{"compound": "antifluorite magnesium germanide", "space_group": "#225", "method": "SevenNet-0 (machine-learned potential)", "polycrystalline longitudinal elastic wave velocity v_l [km s⁻¹]": 4.947, "v_t (polycrystal) [km s⁻¹]": 2.568, "Θ_D (elastic) [K]": 305.3, "experiment": "Debye temperature = 488 K (calorimetric, specific heat)"}
{"compound": "CrFe5Al2", "space_group": "#139", "method": "r2SCAN meta-GGA", "remark": "doubtful: it relaxed to a cell whose proportions differ from the given one's by over 8%", "polycrystalline longitudinal elastic wave velocity v_l [km s⁻¹]": 6.054, "v_t (polycrystal) [km s⁻¹]": 3.149, "Θ_D (elastic) [K]": 454.9}
{"compound": "ZrFeCo4", "space_group": "F-43m", "method": "PET-OMat-S (machine-learned potential)", "polycrystalline longitudinal elastic wave velocity v_l [km s⁻¹]": 5.153, "v_t (polycrystal) [km s⁻¹]": 2.417, "Θ_D (elastic) [K]": 345.4}
{"compound": "full-Heusler TiFe2Si", "system": "keeping the TiFe2Ge lattice", "method": "PET-OMat-S (machine-learned potential)", "polycrystalline longitudinal elastic wave velocity v_l [km s⁻¹]": 7.356, "v_t (polycrystal) [km s⁻¹]": 4.440, "Θ_D (elastic) [K]": 637.0}
{"compound": "La2NiS4", "space_group": "#69", "method": "GGA-PBEsol", "polycrystalline longitudinal elastic wave velocity v_l [km s⁻¹]": 5.190, "v_t (polycrystal) [km s⁻¹]": 2.739, "Θ_D (elastic) [K]": 334.2}
{"compound": "Zr4B3C", "space_group": "Pm-3m", "method": "PET-OMAD-S (machine-learned potential)", "polycrystalline longitudinal elastic wave velocity v_l [km s⁻¹]": 7.036, "v_t (polycrystal) [km s⁻¹]": 4.060, "Θ_D (elastic) [K]": 558.4}
{"compound": "Gd6GeTe3Se2", "space_group": "#12", "method": "GGA-PBEsol", "remark": "not the ground state", "polycrystalline longitudinal elastic wave velocity v_l [km s⁻¹]": 3.823, "v_t (polycrystal) [km s⁻¹]": 2.207, "Θ_D (elastic) [K]": 244.1}
{"compound": "perovskite-type Mn4C", "space_group": "Pm-3m", "method": "r2SCAN meta-GGA", "remark": "doubtful", "polycrystalline longitudinal elastic wave velocity v_l [km s⁻¹]": 5.052, "v_t (polycrystal) [km s⁻¹]": 2.518, "Θ_D (elastic) [K]": 365.1}
{"compound": "LiIn3", "space_group": "#221", "method": "SevenNet-l3i5 (machine-learned potential)", "polycrystalline longitudinal elastic wave velocity v_l [km s⁻¹]": 2.507, "v_t (polycrystal) [km s⁻¹]": 0.797, "Θ_D (elastic) [K]": 93.84}
{"compound": "ordered Mg0.4Cd0.4Zn0.2Se", "space_group": "#44", "method": "GGA-PBEsol", "polycrystalline longitudinal elastic wave velocity v_l [km s⁻¹]": 4.013, "v_t (polycrystal) [km s⁻¹]": 1.902, "Θ_D (elastic) [K]": 214.7}
{"compound": "MnIrCoAl", "space_group": "P4/nmm", "method": "GGA-PBEsol", "polycrystalline longitudinal elastic wave velocity v_l [km s⁻¹]": 5.659, "v_t (polycrystal) [km s⁻¹]": 2.967, "Θ_D (elastic) [K]": 425.9}
{"compound": "iron(III) oxide (Fe2O3)", "space_group": "#206", "method": "MACE-MPA-0 (machine-learned potential)", "polycrystalline longitudinal elastic wave velocity v_l [km s⁻¹]": 7.316, "v_t (polycrystal) [km s⁻¹]": 3.733, "Θ_D (elastic) [K]": 555.9, "experiment": "Fe2O3 (R-3c): transverse speed of sound = 4.16 km/s (298 K); Fe2O3 (hematite, R-3c): longitudinal speed of sound = 7780 m/s, or 7.78 km/s (sample density 5.007 g/cm3), Debye temperature = 641 K (polycrystal, 298 K, from elastic constants)"}
{"compound": "SrSnS3", "space_group": "#221", "method": "MACE-MPA-0 (machine-learned potential)", "polycrystalline longitudinal elastic wave velocity v_l [km s⁻¹]": 4.833, "v_t (polycrystal) [km s⁻¹]": 2.498, "Θ_D (elastic) [K]": 284.2}
{"compound": "InCuSb", "space_group": "#216", "method": "SevenNet-0 (machine-learned potential)", "polycrystalline longitudinal elastic wave velocity v_l [km s⁻¹]": 3.055, "v_t (polycrystal) [km s⁻¹]": 0.957, "Θ_D (elastic) [K]": 114.7}
{"compound": "ScPd2", "space_group": "#227", "method": "GGA-PBEsol", "polycrystalline longitudinal elastic wave velocity v_l [km s⁻¹]": 5.235, "v_t (polycrystal) [km s⁻¹]": 2.643, "Θ_D (elastic) [K]": 344.6}
{"compound": "CsCl-type PdIn", "method": "MACE-MPA-0 (machine-learned potential)", "polycrystalline longitudinal elastic wave velocity v_l [km s⁻¹]": 3.636, "v_t (polycrystal) [km s⁻¹]": 1.516, "Θ_D (elastic) [K]": 195.5}
{"compound": "Zr3TiN", "space_group": "#221", "method": "MACE-MPA-0 (machine-learned potential)", "polycrystalline longitudinal elastic wave velocity v_l [km s⁻¹]": 5.676, "v_t (polycrystal) [km s⁻¹]": 3.009, "Θ_D (elastic) [K]": 380.9}
{"compound": "C15 HfW2", "space_group": "Fd-3m", "method": "PET-MAD-S 1.6 (machine-learned potential)", "polycrystalline longitudinal elastic wave velocity v_l [km s⁻¹]": 4.288, "v_t (polycrystal) [km s⁻¹]": 2.454, "Θ_D (elastic) [K]": 308.0}
{"compound": "TaMoNiAl", "space_group": "F-43m", "method": "SevenNet-0 (machine-learned potential)", "polycrystalline longitudinal elastic wave velocity v_l [km s⁻¹]": 4.892, "v_t (polycrystal) [km s⁻¹]": 1.778, "Θ_D (elastic) [K]": 244.3}
{"compound": "L10 manganese aluminum", "method": "r2SCAN meta-GGA", "polycrystalline longitudinal elastic wave velocity v_l [km s⁻¹]": 6.788, "v_t (polycrystal) [km s⁻¹]": 4.163, "Θ_D (elastic) [K]": 575.5}
{"compound": "Hf4GaS8", "space_group": "#216", "method": "PET-OMat-S (machine-learned potential)", "polycrystalline longitudinal elastic wave velocity v_l [km s⁻¹]": 3.385, "v_t (polycrystal) [km s⁻¹]": 1.888, "Θ_D (elastic) [K]": 223.4}
{"compound": "EuIn2", "space_group": "#74", "method": "GGA-PBEsol", "polycrystalline longitudinal elastic wave velocity v_l [km s⁻¹]": 3.145, "v_t (polycrystal) [km s⁻¹]": 1.790, "Θ_D (elastic) [K]": 198.1}
{"compound": "MnFe2Ge3", "space_group": "#65", "method": "GGA-PBEsol", "polycrystalline longitudinal elastic wave velocity v_l [km s⁻¹]": 6.107, "v_t (polycrystal) [km s⁻¹]": 3.424, "Θ_D (elastic) [K]": 470.4}
{"compound": "scandium antimonide (ScSb)", "space_group": "#194", "system": "optimized from the NiAs prototype", "method": "GGA-PBEsol", "polycrystalline longitudinal elastic wave velocity v_l [km s⁻¹]": 4.749, "v_t (polycrystal) [km s⁻¹]": 2.687, "Θ_D (elastic) [K]": 304.0}